crystal & space group & system & method & remark & result & observed \\
\hline
C15 CaIr$_{2}$ & Fd$\bar{3}$m & - & PET-OMat-S (machine-learned potential) & - & shear modulus (Hill average) 61.95 GPa; Young's modulus (Hill average) 165.3 GPa; elastic constant C11 230.9 GPa; elastic constant C12 133.9 GPa; elastic constant C44 72.96 GPa; Poisson's ratio (Hill average) 0.334 & - \\
FeMn$_{2}$O$_{8}$P$_{2}$ & P2$_{1}$/c & - & r2SCAN & - & magnetic moment 0.00 μB/atom & - \\
ordered Zr$_{0.5}$Ti$_{0.5}$O$_{2}$ & C2/m & (010) plane strained biaxially by -0.75% & r2SCAN & without LO-TO splitting & highest zone-center phonon 866 cm-1 & unstrained Zr0.5Ti0.5O2 (alloy, Pbcn): highest zone-centre phonon = 799 cm⁻¹ (Raman spectroscopy) \\
Pb3ZrTi2O9 & Pm & -1% uniaxial strain along [010] & HSE06 & - & computed band gap 3.32 eV & - \\
AgCsF$_{2}$ & P4/mmm & - & LDA & - & formation energy -1.70 eV/atom & - \\
NiCr2S4 & Fd-3m & - & r2SCAN & doubtful & density of states within about 0.4 eV of the Fermi level 0.431 states/eV per atom; spin polarisation near the Fermi level 77.39 %; largest spin moment on one atom 2.830 μB & NiCr2S4 (monoclinic, C2/m): ordered moment = 2 μB (for Cr, neutron diffraction) \\
AgCl$_{2}$Li & R3m & - & PBEsol & - & density 3.395 g/cm³; mean distance to the nearest neighbour 2.398 Å; lattice constant a 3.989 Å; lattice constant c 19.77 Å; mean distance from the Li site to its 4 nearest neighbours 2.384 Å & - \\
Pb2NbSnO6 & P4/mmm & - & PBE & doubtful & density of states within about 0.2 eV of the Fermi level 0.350 states/eV per atom & - \\
Ge$_{2}$Si$_{2}$WZr & C2 & - & r2SCAN & - & density 8.295 g/cm³; mean distance to the nearest neighbour 2.572 Å; lattice constant a 4.902 Å; lattice constant b 8.940 Å; lattice constant c 4.992 Å; β of the conventional cell 119.3 ° & - \\
Co$_{3}$Ge$_{2}$SiTi$_{3}$ & P$\bar{6}$ & - & PET-OMat-S (machine-learned potential) & - & formation energy -0.66 eV/atom & - \\
NiPdSi$_{2}$ & Pmn2$_{1}$ & (100) plane strained biaxially by -1% & PBE & - & lattice constant a 3.454 Å; lattice constant b 5.380 Å; lattice constant c 5.861 Å; density 6.748 g/cm³; mean distance to the nearest neighbour 2.353 Å; shortest distance from Ni to its first shell of neighbours 2.356 Å & - \\
AsBGaSb & R3m & - & PET-OMAD-S (machine-learned potential) & - & elastic constant C44 41.90 GPa; Poisson's ratio (Hill average) 0.245; Vickers hardness (empirical estimate) 7.338 GPa; longitudinal speed of sound in a polycrystal 5.024 km/s; transverse speed of sound in a polycrystal 2.920 km/s; elastic Debye temperature 354.2 K & - \\
Ga$_{2}$NP & R3m & constrained to the Al$_{2}$NP lattice & r2SCAN & - & density of states within about 0.2 eV of the Fermi level 0.060 states/eV per atom & - \\
Ba$_{2}$CaO$_{6}$W & I4/m & - & PBE+U & - & mean electronic relative permittivity 4.476; long-wavelength refractive index (mean over directions) 2.116; birefringence (extraordinary less ordinary index) 0.016 & - \\
HfPtS4 & P2/m & -4.5% uniaxial strain along [001] & GW (G₀W₀@PBE) & - & computed band gap 1.27 eV & - \\
Hf$_{2}$NbO$_{8}$Zr & Amm2 & (010) plane strained biaxially by +1% & PET-OMAD-S (machine-learned potential) & - & volume 10.9 Å³/atom & - \\
SSeW & - & two-dimensional structure, under an in-plane biaxial strain of +1.5% & Stillinger-Weber (force field) & - & lowest optical phonon at the zone centre (negative if imaginary) 200.9 cm⁻¹ & - \\
CuInO & P2/c & +1.5% strain applied along the [100] axis & PBEsol & - & volume 16.9 Å³/atom & - \\
defect chalcopyrite Al$_{2}$CdS$_{4}$ & - & (110) plane strained biaxially by -1% & rev-vdW-DF2 & - & energy relative to the unstrained cell 1.186 meV/atom; mean in-plane stress, positive in tension -0.854 GPa & - \\
HgCd3S2Se2 & P3m1 & - & Stillinger-Weber (force field) & - & bulk modulus 59 GPa & - \\
ordered Ti$_{0.5}$Zr$_{0.5}$N & P4/mmm & - & PET-MAD-S 1.6 (machine-learned potential) & - & lowest optical phonon at the zone centre (negative if imaginary) 197.5 cm⁻¹ & - \\
O$_{6}$PbSc$_{2}$Sn & Pmm2 & - & PBE0 & - & computed band gap 2.68 eV & - \\
O$_{13}$Pb$_{4}$Sn$_{2}$Ta$_{2}$ & Imm2 & - & PBEsol & - & formation energy -1.97 eV/atom & - \\
C & R$\bar{3}$ & - & r2SCAN & - & volume 5.6 Å³/atom & C (Fd-3m): volume = 5.67 Å³/atom (313 K, diffraction) \\
HfO$_{2}$ & P4$_{2}$/nmc & -3.6% biaxial strain parallel to (001), zero out-of-plane strain & PBEsol & - & lowest optical phonon at the zone centre (negative if imaginary) 122.8 cm⁻¹; mean electronic relative permittivity 5.175 & unstrained HfO2 (phase not stated): electronic permittivity = 4 (refractive index squared) \\
AgAu$_{4}$ & C2/m & - & PET-OMAD-S (machine-learned potential) & - & formation energy -0.02 eV/atom & - \\
monoclinic InSe & - & (001) plane strained biaxially by +2.4% & r2SCAN+rVV10 & - & volume 26.6 Å³/atom & - \\
ordered Ga$_{0.5}$Al$_{0.5}$Sb & Cm & uniaxially strained by +3% along [010], zero transverse strain & r2SCAN & - & mean distance to the nearest neighbour 2.678 Å; shortest distance from Ga to its first shell of neighbours 2.672 Å; longest distance from Ga to its first shell of neighbours 2.706 Å & - \\
AlCu$_{2}$O$_{4}$Sc & P$\bar{3}$m1 & - & r2SCAN & - & bulk modulus 164 GPa & - \\
S$_{3}$Sb$_{2}$ & R$\bar{3}$m & +2.4% biaxial strain parallel to (0001), zero out-of-plane strain & PBE+D3(BJ) & without LO-TO splitting & highest zone-center phonon 271 cm-1 & - \\
AsCd$_{2}$Cl & R3m & at 2 GPa & MACE-MPA-0 (machine-learned potential) & - & volume 29.3 Å³/atom & - \\
Mo$_{5}$N$_{8}$Ti$_{3}$ & Pmm2 & +3% strain applied along the [001] axis & r2SCAN & - & longest distance from Ti to its first shell of neighbours 2.228 Å; mean transverse strain -0.636 % & - \\